DFT results

Formula & Space group & Case & Method & Result & experiment \\
\hline
GePdPt & P4/nmm, tetragonal & - & r2SCAN & lattice parameter a 3.860 Å; c-axis length 6.396 Å & - \\
Zr3N2 & R3m & - & r2SCAN & lattice parameter a 3.242 Å; c-axis length 24.05 Å; density ρ 6.867 g/cm3; mean distance to the closest neighbouring atom 2.267 Å; minimum distance between any two atoms 2.248 Å & - \\
CdCs2S2 & Ibam, orthorhombic & Zn substitutional on Cd, site fraction 1/6 & HSE06 & lattice parameter a 7.451 Å; cell length b 13.95 Å; c-axis length 6.741 Å; ⟨d⟩ from the doped site to its 4 NNs 2.425 Å; per-atom volume change ΔV/V_0 -1.286 % & - \\
Cu2S4SiSr & I-42m, tetragonal & Sb substitutional on Si, site fraction 1/4 & r2SCAN & lattice parameter a 6.204 Å; c-axis length 8.523 Å; ⟨d⟩ from the doped site to its 4 NNs 2.488 Å; per-atom volume change ΔV/V_0 3.764 % & - \\
Mo2V9 & C2/m, monoclinic & - & r2SCAN & lattice parameter a 12.45 Å; cell length b 4.287 Å; c-axis length 6.490 Å; density ρ 7.193 g/cm3; mean distance to the closest neighbouring atom 2.545 Å; angle between the a and c axes of the conventional cell 119.9 degrees & - \\
Co2CuZr2 & P4/mbm, tetragonal & - & r2SCAN & lattice parameter a 6.810 Å; c-axis length 3.307 Å; density ρ 7.878 g/cm3; mean distance to the closest neighbouring atom 2.545 Å; minimum distance between any two atoms 2.516 Å & - \\
Zr3TiSb2As2 & P3m1 & Y substituting for Zr (site 2 of 3), 1 in 12 & r2SCAN & lattice parameter a 3.901 Å; c-axis length 13.25 Å; ⟨d⟩ from the doped site to its 6 NNs 2.886 Å; per-atom volume change ΔV/V_0 1.143 % & - \\
As3GaIn5P3 & Pmm2, orthorhombic & - & r2SCAN & lattice parameter a 4.185 Å; cell length b 4.196 Å; c-axis length 17.84 Å & - \\
TaNbMoRh & F-43m & - & r2SCAN & lattice parameter a 6.382 Å & - \\
NbNiSi2Zr & C2/m, monoclinic & - & r2SCAN & lattice parameter a 9.907 Å; cell length b 3.686 Å; c-axis length 9.298 Å; density ρ 6.603 g/cm3; mean distance to the closest neighbouring atom 2.437 Å; angle between the a and c axes of the conventional cell 117.6 degrees & - \\
Au3NbTe4 & P-43m, cubic & Se substitutional on Te, site fraction 1/16 & r2SCAN & lattice parameter a 6.267 Å; ⟨d⟩ from the doped site to its 4 NNs 2.595 Å; per-atom volume change ΔV/V_0 -0.627 % & - \\
CN2Sc6 & C2/m, monoclinic & - & r2SCAN & lattice parameter a 14.28 Å; cell length b 3.257 Å; c-axis length 6.569 Å; density ρ 3.470 g/cm3; mean distance to the closest neighbouring atom 2.233 Å; angle between the a and c axes of the conventional cell 104.1 degrees & - \\
AuBa2Ca & R3m, rhombohedral & Rb substitutional on Ba (12-fold site), dopant: Rb, 12.5% & r2SCAN & lattice parameter a 4.551 Å; c-axis length 32.74 Å; ⟨d⟩ from the doped site to its 12 NNs 4.589 Å; per-atom volume change ΔV/V_0 2.150 % & - \\
BiLa2Pd4Sb3 & P-4m2, tetragonal & Au substitutional on Pd (site 2 of 3), site fraction 1/16 & r2SCAN & lattice parameter a 4.681 Å; c-axis length 10.75 Å; ⟨d⟩ from the doped site to its 4 NNs 2.755 Å; per-atom volume change ΔV/V_0 0.447 % & - \\
Ni5U & F-43m, cubic & - & PBEsol & lattice parameter a 6.672 Å & a = 6.796 Å (single crystal, single-crystal diffraction) \\
L12 MnNi3 & Pm-3m, cubic & Lu substitutional on Mn, site fraction 1/8 & r2SCAN & lattice parameter a 3.577 Å; ⟨d⟩ from the doped site to its 12 NNs 2.607 Å; per-atom volume change ΔV/V_0 2.424 % & - \\